Computed values

[LAK] Pb4SSe2Te (R3m), (0001) in-plane biaxial strain of +1%: reciprocal of the direction-averaged inverse hole effective mass = 0.174 m_0
[PBE+rVV10L] InGaS2 (indium gallium sulfide) (P-6m2), +2% (0001) biaxial strain, out-of-plane dimension fixed: reciprocal of the direction-averaged inverse hole effective mass = 0.310 m_0
[DFT-PBE] monoclinic aluminum orthoniobate, -1% [001] uniaxial strain (remark: doubtful): reciprocal of the direction-averaged inverse hole effective mass = 2.992 m_0
[mBJ] LiFeF4 (I41/amd), at 5 GPa (remark: not the ground state; doubtful): reciprocal of the direction-averaged inverse hole effective mass = 2.579 m_0
[DFT-PBEsol] SnSiO4 (C2221) (remark: doubtful): reciprocal of the direction-averaged inverse hole effective mass = 3.836 m_0
[PBE+U] Mg2SnSiO6 (R3) (remark: doubtful): reciprocal of the direction-averaged inverse hole effective mass = 2.127 m_0
[DFT-PBE] Ruddlesden-Popper Sr2ZrO4 (I4/mmm): reciprocal of the direction-averaged inverse hole effective mass = 1.481 m_0
[DFT (LDA)] SnS2, sheet, +3% biaxial strain in its plane: reciprocal of the direction-averaged inverse hole effective mass = 0.477 m_0, strain energy = 17.95 meV per atom, mean in-plane 2D stress (positive = tensile) = 2.520 N/m
[DFT-PBE] lithium manganese(II) phosphate (Pnma): reciprocal of the direction-averaged inverse hole effective mass = 2.907 m_0, largest on-site spin moment = 4.527 μ_B; vs expt.: ordered moment = 4.29 μB (olivine, for Mn)
[DFT-PBE] indium(II) selenide, ultrathin sheet: reciprocal of the direction-averaged inverse hole effective mass = 0.669 m_0, mean in-plane stiffness (2D Young's modulus) = 22.78 N/m
[DFT-PBE] MgI2O6 (P21), shear strain of +2.25% between the [010] and [001] directions (remark: doubtful): reciprocal of the direction-averaged inverse hole effective mass = 3.760 m_0
[MS2] InGaP2 (indium gallium phosphide) (P-4m2): reciprocal of the direction-averaged inverse hole effective mass = 0.218 m_0
[DFT (LDA)] InAlO3 (indium aluminum oxide) (R3), (0001) in-plane biaxial strain of +1.5% (remark: doubtful): reciprocal of the direction-averaged inverse hole effective mass = 2.748 m_0
[PBEsol+D3(BJ)] HgZnSe2 (mercury zinc selenide) (P-3m1): reciprocal of the direction-averaged inverse hole effective mass = 0.185 m_0
[PBE+D3(BJ)] Al6P2As3Sb (Cm): reciprocal of the direction-averaged inverse hole effective mass = 0.292 m_0
[DFT (LDA)] sodium orthothiostannate (P-421c), uniaxial ε_[110] = +2%, ε⊥ = 0: reciprocal of the direction-averaged inverse hole effective mass = 0.933 m_0, strain energy = 1.222 meV per atom, uniaxial stress (tension positive) = 0.916 GPa